ordered Ge₀.₅Sn₀.₅S (space group P4mm), under 2 GPa pressure
functional: rev-vdW-DF2
volume: 21.9 Å³/atom

Al₄P₂AsSb (space group Pmm2), (010)-plane biaxial strain: -3%, cell clamped out of plane
functional: PBEsol
lowest optical phonon at the zone centre (negative if imaginary): 57.12 cm⁻¹

alpha-titanium (space group P6₃/mmc)
functional: PBEsol
resistivity times mean free path, ρλ (in the basal plane): 12.43 10⁻¹⁶ Ω m²
resistivity times mean free path, ρλ (along c): 9.863 10⁻¹⁶ Ω m²

MoPt2 (space group Immm), +2.4% biaxial strain in the (001) plane
functional: PBE
longest distance from Pt to its first shell of neighbours: 2.855 Å
strain normal to the (001) plane: -1.449 %

Pb2GeSiO8 (space group Cmm2)
functional: SevenNet-l3i5 (machine-learned potential)
bulk modulus: 132 GPa

NbTaLi₂O₆ (space group R3)
functional: PBE
remark: doubtful: it includes the strain energy of another functional's geometry
formation energy: -2.67 eV/atom

NbSe2, sheet, +0.5% biaxial strain in its plane
functional: PET-OMat-S (machine-learned potential)
remark: without LO-TO splitting
highest zone-center phonon: 278 cm-1

WHfCSi (space group R3m), uniaxially strained by +1% along [1-100]
functional: MACE-MPA-0 (machine-learned potential)
volume: 14.1 Å³/atom

Sn₃Ag₁₂Sb (space group Pmm2), uniaxially strained by +1.5% along [100]
functional: PET-OMat-S (machine-learned potential)
energy relative to the unstrained cell: 0.657 meV/atom
uniaxial stress, positive in tension: 0.692 GPa

Cu₃GeO₄ (space group Cm), under 3 GPa pressure
functional: rev-vdW-DF2
density of states within about 0.2 eV of the Fermi level: 0.536 states/eV per atom

Co₂RuSi₆ (space group Immm)
functional: PBEsol
longest distance from Ru to its first shell of neighbours: 2.434 Å

inverse spinel magnesium gallate (space group Imma)
functional: SevenNet-l3i5 (machine-learned potential)
energy relative to the R3m structure: -22.88 meV/atom

MnNb₂P (space group I-4)
functional: PBE
largest spin moment on one atom: 1.470 μB

GaAuLi₂ (space group F-43m)
functional: PBEsol
density: 7.922 g/cm³
mean distance to the nearest neighbour: 2.673 Å
lattice constant a: 6.173 Å
mean distance from the Au site to its 8 nearest neighbours: 2.673 Å
lab value: a = 6.188 Å

PbCsBr₂I (space group Imma), Imma-type ordering
functional: PET-OMat-S (machine-learned potential)
volume: 46.2 Å³/atom

Fe₂Mn (space group P-3m1)
functional: PBE
volume: 11.3 Å³/atom

Ag3Cu2NiSn2 (space group R3m)
functional: LDA
computed band gap: 0.00 eV

wurtzite magnesium telluride, +1.2% isotropic strain within the (0001) plane
functional: WC
computed band gap: 2.24 eV
lab value: unstrained MgTe (β, wurtzite, P63mc): band gap = 3.49 eV (direct)

Sn₂Si₄C₅Ge (space group P3m1), +1% isotropic strain within the (0001) plane
functional: rev-vdW-DF2
strain normal to the (0001) plane: -0.156 %

vacancy-ordered double perovskite cesium platinum iodide
functional: PBE
remark: doubtful
hole mass (harmonic mean over directions): 1.022 m_e

AgPt₂IrMo₄ (space group Pmm2), +1.5% isotropic strain within the (001) plane
functional: r2SCAN
longest distance from Ir to its first shell of neighbours: 2.794 Å
strain normal to the (001) plane: -1.075 %

ordered W₀.₂₅Mo₀.₇₅ (space group C2/m), Immm-type ordering
functional: PBEsol
volume: 15.4 Å³/atom

ScInAlN3 (space group Cm), -1.2% biaxial strain in the (001) plane
functional: PBEsol
lattice constant a: 15.97 Å
lattice constant b: 3.074 Å
lattice constant c: 5.519 Å
density: 5.912 g/cm³
mean distance to the nearest neighbour: 2.095 Å
shortest distance from N to its first shell of neighbours: 1.998 Å

double perovskite MoZnBa₂O₆, -1.5% isotropic strain within the (001) plane
functional: PBEsol
energy relative to the unstrained cell: 3.793 meV/atom
mean in-plane stress, positive in tension: -3.070 GPa